First-principles data

Within DFT-r2SCAN, Sr2TaMoO6 (P2_1/c) is found to have a largest atom-resolved magnetic moment of 1.50 Bohr magnetons, a magnetization of 0.00 T and a lowest energy among non-FM spin configurations, referenced to FM of -96.7 meV per magnetic atom.
Within DFT-PBE, LiCaN2 (P6_3/mmc) is found to have a magnetic moment per atom of 0.0 μ_B/atom.
Within DFT-r2SCAN, Na7Fe3O8 (C2) is found to have a largest atom-resolved magnetic moment of 3.54 Bohr magnetons, a magnetization of 0.00 T and a lowest energy among non-FM spin configurations, referenced to FM of -210 meV per magnetic atom.
Within r2SCAN+U+rVV10, TlMnO(OH)3 (P1) (remark: the magnetic order is undecided) is found to have a magnetic moment per atom of 0.3 μ_B/atom.
Within DFT-r2SCAN, AgInSiTe4 (I-4) is found to have a theoretical density of 5.30 g/cm^3, a signed distance to the hull of all other phases (positive above) of 4 meV/atom and an energy of cohesion of 2.97 eV per atom.
Within DFT-HSE06, BaMgSbF (P4/nmm) is found to have a calculated electronic band gap of 1.8 eV.
RbIn3S4 (I422) was studied in DFT-HSE06, where its calculated direct band gap equals 2.84 eV.
Within DFT-HSE06, NaLu2NbO6 (R3) is found to have a calculated direct band gap of 5.69 eV and a theoretical density of 7.17 g/cm^3.
Within the learned potential PET-MAD, at its own relaxed structure and not DFT's, Cu4Zr5S11 (R-3m) is found to have a volume V after geometry optimisation with a machine-learned force field of 20.17 A^3/atom, a formation energy from a machine learning potential at its own optimized geometries of -1.263 eV per atom and a machine-learned force field energy above the hull of competing phases at MLFF-optimised geometries of 136 meV/atom.
Within LDA against the same mixture, AuAsTe (P2_12_12_1) (compare: mixture) is found to have a ΔE_LDA vs. competing-phase mixture of 33 meV/atom.
Within DFT-r2SCAN, Cs13Fe2O5 (P2) is found to have a volume per atom of 61 A^3/atom.
K2CoBr4 (P2_1/m) was studied in r2SCAN+rVV10, where its theoretical density equals 3.41 g/cm^3, its signed distance to the hull of all other phases (positive above) equals -8 meV/atom and its energy of cohesion equals 3.24 eV per atom.
Within DD-r2SCANH with spin-orbit coupling, BaLu2ZnO5 (Pnma) is found to have a DD-r²SCANH direct–fundamental gap difference E_g,dir − E_g of 0.00 eV.
Na4CuFe3O8 (R-3m) was studied in r2SCAN+U, where its magnetic moment per atom equals 0.0 μ_B/atom.
K2O2 (potassium peroxide) (Immm) was studied in G0W0 with the Bethe-Salpeter equation (from r2SCAN), where its lowest direct exciton energy (G0W0+BSE) equals 3.51 eV and its calculated exciton binding energy E_b accounted for in the optical band gap equals 1.92 eV.
Within DFT-r2SCAN, VMo3 (Fm-3m) is found to have an E_f of -0.1 eV per atom.
ScCrN2 (R-3m) was studied in r2SCAN+rVV10, where its largest atom-resolved magnetic moment equals 2.30 Bohr magnetons, its magnetization equals 0.00 T and its lowest energy among non-FM spin configurations, referenced to FM equals -142 meV per magnetic atom.
Within DFT-r2SCAN, Nb2BC (P-3m1) is found to have a volume per atom of 12 A^3/atom.
Be2VF7 (Imma) was studied in r2SCAN+U (remark: the magnetic order is undecided), where its magnetic moment per atom equals 0.2 μ_B/atom.
Tl2HgGeTe4 (I-42m) was studied in r2SCAN+rVV10, where its Debye velocity v_D equals 1.42 km s⁻¹, its highest acoustic velocity v_max over all propagation directions equals 2.73 km s⁻¹, its minimum sound velocity over all directions equals 1.03 km s⁻¹, its polycrystalline acoustic impedance equals 18.7 MRayl and its Cahill minimum thermal conductivity κ_min at 300 K equals 0.27 W m-1 K-1.
Li4BN5 (P4/mmm) was studied in DFT-PBE, where its E_f equals -0.5 eV per atom.
KFeO2 (Pnma) was studied in r2SCAN+U, where its largest atom-resolved magnetic moment equals 3.65 Bohr magnetons, its magnetization equals 0.00 T and its lowest energy among non-FM spin configurations, referenced to FM equals -361 meV per magnetic atom. When KFeO2 (Pbca) is measured, the ordered moment is 3.91 μB (for Fe).
CrFeSi2 (P2_1) was studied in DFT-r2SCAN (remark: the magnetic order is undecided), where its largest atom-resolved magnetic moment equals 1.50 Bohr magnetons, its magnetization equals 0.00 T, its abs((N_↑ − N_↓)/(N_↑ + N_↓)) at E_F equals 0.0 % and its lowest energy among non-FM spin configurations, referenced to FM equals -1 meV per magnetic atom.
Si2(CN2)N2 (Aea2) was studied in DFT-r2SCAN, where its theoretical density equals 2.23 g/cm^3, its signed distance to the hull of all other phases (positive above) equals 85 meV/atom and its energy of cohesion equals 5.93 eV per atom.
Within DFT-HSE06, HfMoO4(TeO3) (P-3) is found to have a calculated electronic band gap of 5.1 eV.
Within DFT-r2SCAN, MnRhP (F-43m) is found to have a volume per atom of 15 A^3/atom.
LuFeGa (Ama2) was studied in DFT-r2SCAN, where its transport spin polarization for the optimal current direction equals 0.0 %, its maximum altermagnetic spin splitting equals 0.00 eV, its average altermagnetic spin splitting equals 0.000 eV and its altermagnetic (AM) stabilisation energy ΔE = min(E_non-AM) − min(E_AM) equals -5.3 meV per magnetic atom.
Within r2SCAN+rVV10, Cu2TiI2Cl3 (Cmcm) is found to have a largest atom-resolved magnetic moment of 0.52 Bohr magnetons, a magnetization of 0.00 T and a lowest energy among non-FM spin configurations, referenced to FM of -28 meV per magnetic atom.
Dy4Te3S4 (C2/m) was studied in DFT-r2SCAN, where its volume per atom equals 28 A^3/atom.
inverse spinel Co2SnO4 (Imma) was studied in DFT-r2SCAN, where its volume per atom equals 12 A^3/atom.
TlOF (thallium oxyfluoride) (Pca2_1) was studied in DFT-r2SCAN, where its E_f equals -1.3 eV per atom.
Within DFT-r2SCAN, carbon nitride imide (C2HN3) is found to have an E_f of 0.2 eV per atom.